Sc3InN4 (C2/c), +1.5% biaxial strain in the (001) plane
functional: PBEsol
m_e*: 0.40 m₀

ZnBa₃As₂O (P4/mmm, tetragonal), at p = 2 GPa
functional: PET-MAD-S 1.6 (machine-learned potential)
average volume per atom: 31.4 Å3/atom

InCsSe₂ (C2/c, monoclinic)
functional: PBEsol
remark: doubtful: two programs disagree under PBEsol
m_e*: 0.26 m₀

VTe (Cmcm, orthorhombic), under biaxial strain of +2% in the (001) plane, other dimensions fixed
functional: HSE12s
calculated bandgap: 0.66 eV

InPt₄La (Cmmm, orthorhombic)
functional: r²SCAN+rVV10
formation enthalpy: -0.89 eV per atom

Pt₃Fe (I4/mmm, tetragonal), under biaxial strain of +1.5% in the (001) plane, other dimensions fixed
functional: LDA
magnetization M: 0.91 μB/atom
measured: unstrained Fe0.25Pt0.75 (alloy, Fm-3m): saturation moment per atom 0.94 μB (4.2 K, magnetization)

Mo₂C (P-31m, trigonal)
functional: GAM
formation enthalpy: 0.16 eV per atom
measured: Mo2C (phase not stated): formation enthalpy -10.9 kcal/mol (298 K)

Ni₂PdCo₃ (Amm2, orthorhombic)
functional: PBEsol
magnetization M: 1.15 μB/atom

Al₂LiB₆ (P6/mmm, hexagonal)
functional: PET-OMAD-S (machine-learned potential)
elastic stiffness constant C44: 45.78 GPa
VRH Poisson's ratio: 0.217

In₂CoSc₃ (P4/mmm, tetragonal), at p = 5 GPa
functional: PBEsol
lattice constant a: 3.099 Å
c: 11.45 Å
density: 6.392 g cm⁻³
average distance from each atom to its closest neighbor: 2.838 Å
shortest In–X distance (X in the first shell): 3.027 Å
longest In–neighbour distance in the first coordination sphere: 3.099 Å

W2Co2NiRh (C2), +1.6% biaxial strain in the (001) plane
functional: HSE06
calculated bandgap: 0.00 eV

Cu₃FeC₆N₆ (P-31m, trigonal), constrained to the FeAg₃C₆N₆ lattice
functional: HSE06
largest atomic spin magnetic moment: 1.025 μ_B

ordered In₀.₂₅Al₀.₇₅P₀.₅As₀.₅ (R3m, rhombohedral)
functional: LDA
remark: doubtful: it includes the strain energy of another functional's geometry
formation enthalpy: -0.43 eV per atom

Pt₇Nb₆ (R-3m, rhombohedral)
functional: LDA
DOS within ~0.4 eV of E_F: 0.884 states/eV per atom

Pt₃Co₃MoTi (P-4m2, tetragonal), constrained to the TiMoCo₃Al₃ lattice
functional: r2SCAN
DOS within ~0.2 eV of E_F: 0.708 states/eV per atom
spin polarization ratio near the Fermi energy: -42.59 %
largest atomic spin magnetic moment: 1.634 μ_B

SnNbZr₂S₈ (P2/m, monoclinic)
functional: HSE06+D3(BJ)
calculated bandgap: 0.00 eV

Ga₂MgGeN₄ (I-42m, tetragonal)
functional: r2SCAN
average volume per atom: 11.6 Å3/atom

NbZrTiN₂ (R3m, rhombohedral)
functional: BEEF-vdW
remark: doubtful: it includes the strain energy of another functional's geometry
formation enthalpy: -1.25 eV per atom

Zn₅Mg₂S₅Se₂ (Cm, monoclinic)
functional: PBEsol
hole conductivity effective mass (directional harmonic mean): 0.421 m₀
median energy of optical transitions: 5.925 eV

ordered NiSi₀.₂₅Ge₀.₇₅ (Pm, monoclinic), biaxially strained by +1.5% in the (010) plane
functional: r2SCAN
remark: doubtful
energy relative to the unstrained structure: 3.418 meV atom⁻¹

CSe₂ (P4₂/mnm, tetragonal)
functional: mTASK
remark: doubtful
hole conductivity effective mass (directional harmonic mean): 1.303 m₀

Al₂Ti (P6₄22, hexagonal)
functional: HSE06
average volume per atom: 16.7 Å3/atom
measured: Al2Ti (Cmmm): volume 16.09 Å³/atom (diffraction)

CuNi₂Ti₃ (P-3m1, trigonal)
functional: MACE-MPA-0 (machine-learned potential)
elastic stiffness constant C44: 13.17 GPa
VRH Poisson's ratio: 0.431
polycrystalline longitudinal sound velocity: 5.027 km s⁻¹
S-wave velocity of the polycrystalline material: 1.745 km s⁻¹
Debye characteristic temperature from elastic data: 244.8 K

MgBe7S5Se3 (P3m1)
functional: r2SCAN
calculated E_g^dir: 3.963 eV